Calculated properties

| compound | space group | case | method | remark | theoretical bandgap [eV] | expt. |
|---|---|---|---|---|---|---|
| zinc-blende ZnSe | - | - | WC | - | 1.18 | band gap 2.67 eV (cubic, 300 K) |
| ordered Ga0.5Al0.5Te | P3m1, No. 156 | 2D sheet, 1-layer slab | HSE06@PBE | - | 2.51 | - |
| ordered Ga0.5Al0.5N | Cm, No. 8 | - | PBE0@PBE | - | 4.68 | - |
| RhNi | P-6m2, No. 187 | - | LDA (VWN) | - | 0.00 | - |
| (10-11) t-Te surface | - | 12.6 Å slab | DFT (PBEsol) | - | 0.00 | bulk Te (P3121): band gap 0.33 eV |
| (110) ZrTi2N3 surface | I4/mmm, No. 139 | 6.6 Å slab | DFT (PBE) | - | 0.00 | - |
| (10-11) hR3-CaSi2 surface | - | 19.4 Å slab | revPBE | - | 0.00 | bulk CaSi2 (3-layer polytype, R-3m): band gap 0 eV (metallic, no gap) |
| ordered Ga0.5In0.5N | P3m1, No. 156 | - | PBE+D3(BJ) | - | 0.28 | Ga0.5In0.5N (alloy, wurtzite, P63mc): band gap 1.75 eV (film, 295 K, optical absorption) |
| alpha-GeSe | Pnma | sheet, 2 layers | DFT (PBEsol) | - | 0.98 | GeSe (Pnma): band gap 1.26 eV (nanostructure, 4 layers, diffuse reflectance) |
| (110) Cs3BrI2 surface | P4/mmm, No. 123 | 6.3 Å slab | RPBE | - | 3.79 | - |
| Si6C5Sn | Pmm2, No. 25 | - | DFT (PBEsol) | - | 0.00 | - |
| (0001) D019 Mg0.75Cd0.25 surface | - | 10.2 Å slab | RPBE | - | 0.00 | - |
| ordered CdS0.8Se0.2 | Imm2, No. 44 | - | HSE06@PBE | - | 1.71 | - |
| Y2Al3As2 | C2/m | (001) surface, 21.0 Å film | DFT-LDA | - | 0.00 | - |
| TiS3 | P2_1/m, No. 11 | 2D sheet, 2L | HSE06 hybrid DFT | doubtful: the run may have ended in a false, metastable or unconverged electronic or spin state | 1.10 | bulk TiS3 (P21/m): band gap 0.9 eV (77 K, photocurrent spectroscopy) |
| (110) chalcopyrite CdSnAs2 surface | - | 4.3 Å slab | HSE06+D3(BJ) | - | 1.69 | bulk CdSnAs2 (I-42d): band gap 0.26 eV |